Simulation summary

crystal	symmetry	case	method	remark	volume [Å^3/atom]	experiment
orthorhombic Mo<sub>3</sub>C<sub>2</sub>	Cmcm	-	SevenNet-0 (machine-learned potential)	-	11	-
Al5As2Sb3	R-3m	-2% uniaxial strain along [0001]	r2SCAN	-	21	-
tetragonal MgSc<sub>2</sub>Ir	P4/mmm	-	PBEsol	-	20	-
tetragonal Zr<sub>5</sub>Ru<sub>4</sub>Co	P4/mmm	P = 6 GPa	PET-MAD-S 1.6 (machine-learned potential)	-	16	-
L12 TiCo<sub>3</sub>	-	-	PBEsol	-	11	volume = 11.80 Å³/atom (diffraction)
tetragonal Bi<sub>2</sub>OS<sub>2</sub>	P4/nmm	P = 2 GPa	PET-MAD-S 1.6+D3(BJ) (machine-learned potential)	-	21	-
LuInTe3	Cmc21	-	r2SCAN+D3(BJ)	-	35	-
monoclinic RhCoNi<sub>2</sub>Pt<sub>2</sub>	Cm	-	r2SCAN	-	13	-
tetragonal Pt<sub>4</sub>CoCuAl<sub>6</sub>	I4/mmm	under biaxial strain of +1% in the (001) plane	PET-OMAD-S (machine-learned potential)	-	14	-
rhombohedral Ag<sub>3</sub>AsO<sub>4</sub> (trisilver arsenate)	R3c	-1% uniaxial deformation along [11-20]	MACE-MPA-0 (machine-learned potential)	-	15	unstrained Ag3AsO4 (P-43n): volume = 14.31 Å³/atom (diffraction)
tetragonal WMn<sub>2</sub>Al	P4/mmm	-	rSCAN	doubtful	14	-
SrPt2P2	I4/mmm	-	mBEEF	-	18	-
monoclinic ordered In<sub>0.6</sub>Ga<sub>0.4</sub>Sb	C2/m	-	PET-MAD-S 1.6 (machine-learned potential)	-	26	-
monoclinic Ba<sub>2</sub>LaNbO<sub>6</sub>	C2/m	+1.5% uniaxial deformation along [010]	PBEsol	-	16	unstrained Ba2LaNbO6 (C2/m): volume = 15.61 Å³/atom (300 K, diffraction)
vysotskite (PdS)	P42/m	+1.2% uniaxial strain along [100]	HSE06	-	17	unstrained PdS (P42/m): volume = 17.07 Å³/atom (diffraction)
NbWCu2Al4	C2	-	r2SCAN	-	15	-
TaNb2Mo3	P4/mmm	-	r2SCAN	-	17	-
rhombohedral ScHf<sub>2</sub>Cr<sub>9</sub>	R-3m	-	PBEsol	-	14	-
trigonal W<sub>2</sub>TiSiC<sub>4</sub>	P3m1	-	PBEsol	-	12	-
tetragonal BeCdSiO<sub>4</sub>	I-4	-	SevenNet-0+D3(BJ) (machine-learned potential)	-	11	-
tetragonal TiMnAu<sub>6</sub>	P4/mmm	-	PBEsol	-	17	-
cubic Nb<sub>15</sub>Ga	Pm-3m	-	PBEsol	-	17	-
monoclinic Sr<sub>2</sub>Ag<sub>2</sub>TiSe<sub>5</sub>	C2/m	-	r2SCAN	-	24	-
TiAu4	I4/m	-3% uniaxial strain along [110]	HSE12	-	17	-
rhombohedral WAl<sub>5</sub>	R32	-	OFR2	-	15	-
orthorhombic ordered PbS<sub>0.5</sub>Te<sub>0.5</sub>	Fddd	I-4m2 ordered phase	PET-OMat-S (machine-learned potential)	-	31	-
ZnCl2	R-3m	-	rev-vdW-DF2	-	21	ZnCl2 (P21/c): volume = 25.10 Å³/atom (diffraction)
SnGeSe2	R-3m	+3% uniaxial strain along [11-20]	PBEsol	-	24	-
tetragonal NbRu<sub>5</sub>Al<sub>4</sub>	P4/mmm	P = 5 GPa	MS-PBEl	-	14	-
triclinic ordered AgBS<sub>0.5</sub>Se<sub>1.5</sub>	P1	P1 ordered phase, 50% dissimilar pairs	r2SCAN	-	18	-
orthorhombic Mg<sub>2</sub>Lu<sub>3</sub>In	Cmmm	-	PBEsol	-	24	-
orthorhombic BaPbAl<sub>4</sub>Se<sub>4</sub>Te<sub>4</sub>	C222	-	N12	-	30	-